Calculated properties

According to HSE06@PBE, a (112̄0) slab of ordered Sn₀.₅Ge₀.₅S₀.₅Te₀.₅ (space group R3m) (thickness t = 4.2 Å) has a computed band gap of 1.55 eV.
At the GGA-PBE level, a sheet of HfSSe (space group P3m1) (3 layers) shows a computed band gap of 0.63 eV.
According to GGA-PBEsol, a (110) slab of ordered LiCl₀.₅Br₀.₅ (space group P4/mmm) (thickness t = 5.3 Å) has a computed band gap of 5.60 eV.
According to PBE+D3, chalcostibite copper antimony disulfide has a computed band gap of 0.74 eV. When it is measured, the band gap is 1.5 eV (direct, p-type).
At the GGA-PBEsol level, the (110) surface of Ti (space group Fm-3m) (4.3 Å film) shows a computed band gap of 0.00 eV. Experimentally, bulk Ti (P63/mmc) has a band gap of 0 eV (a metal, no gap).
According to r²SCAN, a (010) slab of ordered Sn₀.₄Ge₀.₆Se₀.₂Te₀.₈ (space group Cm) (thickness t = 6.3 Å) (remark: doubtful: the k-mesh, or the interpolation on it, may be too coarse) has a computed band gap of 0.54 eV.
According to LDA, GeSSe (space group P2/m) has a computed band gap of 0.00 eV.
At the HSE06@PBE level, a (100) slab of Cd₃SeS₂ (space group Imm2) (thickness t = 4.2 Å) shows a computed band gap of 2.92 eV.
According to r²SCAN, tantalum pentoxide (space group Cmmm) has a computed band gap of 2.68 eV. Experimentally, Ta2O5 (phase not stated) has a band gap of 4.0 eV (approximate).
According to HSE06@PBE, a two-dimensional crystal of cadmium chloride (space group R3̄m) (2-layer slab) has a computed band gap of 5.06 eV. In experiments on bulk CdCl2 (R-3m), the band gap is 6.4 eV (single crystal, near-normal-incidence reflectance).
According to r²SCAN+D3(BJ), a (112̄0) slab of In₃P₂As (space group P3m1) (thickness t = 4.3 Å) has a computed band gap of 2.02 eV.
According to HSE06@PBE, the (010) surface of GaAlNP (space group Cm) (3.5 Å film) has a computed band gap of 3.63 eV.
At the GGA-PBEsol level, a (100) slab of Pd₂InAs (space group Pmn2₁) (thickness t = 5.3 Å) shows a computed band gap of 0.00 eV.
According to HSE06@PBE, a (100)-oriented film of silica (~8 Å thick, outermost O replaced by S) has a computed band gap of 1.69 eV.
According to B3LYP, a (112̄0) slab of ordered Sc₀.₅In₀.₅N (space group R3̄m) (thickness t = 6.5 Å) has a computed band gap of 1.20 eV.
At the HSE06@PBE level, a two-dimensional crystal of Si₂Ge₂H shows a computed band gap of 1.29 eV.
At the PBE0@PBE level, zircon (ZrSiO₄) shows a computed band gap of 7.64 eV. Experimentally, ZrSiO4 (I41/amd) has a band gap of 7.1 eV (estimate from synchrotron-excited luminescence spectra).
At the LDA level, a (010) slab of ordered Hf₀.₅Ti₀.₅Ge (space group Amm2) (thickness t = 5.8 Å) shows a computed band gap of 0.00 eV.
According to HSE, a (010) slab of ordered In₀.₂Ga₀.₄Al₀.₄As (space group Cm) (thickness t = 8.2 Å) has a computed band gap of 1.78 eV.
According to r²SCAN+D3(BJ), rock-salt CsCl (space group Fm-3m) has a computed band gap of 5.56 eV. Experimentally, CsCl (Pm-3m) has a band gap of 8.4 eV (approximate, exciton absorption not clearly separated, optical absorption).
According to HSE06@PBE, a sheet of InS (space group C2/m) (3 layers) has a computed band gap of 2.55 eV. When bulk InS (orthorhombic, Pnnm) is measured, the band gap is 2.07 eV (4.2 K).
At the r²SCAN level, a (110) slab of antifluorite potassium oxide (thickness t = 9.0 Å) shows a computed band gap of 1.40 eV.
According to PW91, W2MoSiGe5 (space group C2) has a computed band gap of 0.00 eV.
At the HSE06@PBE level, a (010) slab of InGaS₃ (space group Cm) (thickness t = 7.7 Å) shows a computed band gap of 2.94 eV. Experiment gives bulk InGaS3 (P61) a band gap of 2.73 eV (imaging spectroscopic ellipsometry).
According to HSE06@PBE, the (110) surface of chalcopyrite AgGaS2 (space group I-42d) (8.2 Å film) has a computed band gap of 2.66 eV. Measurements on bulk AgGaS2 (chalcopyrite, I-42d) find a band gap of 2.55 eV.
According to r²SCAN, a sheet of Pt2Pd2Se4Te3S has a computed band gap of 1.53 eV.
At the HSE level, ordered YSc₀.₅Al₀.₅N₂ (space group I4/mmm) shows a computed band gap of 1.49 eV.
At the HSE level, a two-dimensional crystal of rhombohedral tungsten disulfide (1 ML) shows a computed band gap of 2.43 eV. As measured, WS2 (3-layer polytype, R3m) has an optical gap of 1.7 eV (nanostructure, 2 layers, photoluminescence).
At the r²SCAN level, Ba4HfSnPb2O12 (space group I4/mmm) shows a computed band gap of 0.98 eV.
According to MS2, the (110) surface of zinc-blende AlAs (space group F-43m) (6.0 Å film) has a computed band gap of 0.49 eV. Experimentally, bulk AlAs (F-43m) has a band gap of 2.16 eV.
At the GGA-PBEsol level, HInO₂ (space group Pmn2₁) shows a computed band gap of 1.97 eV. When HInO2 (Pmn21) is measured, the optical gap is 3.7 eV (at an unstated temperature, by diffuse reflectance, on a powder).
At the GGA-PBEsol level, a (010) slab of TaNbO₅ (space group P2₁/m) (thickness t = 9.6 Å) shows a computed band gap of 2.04 eV.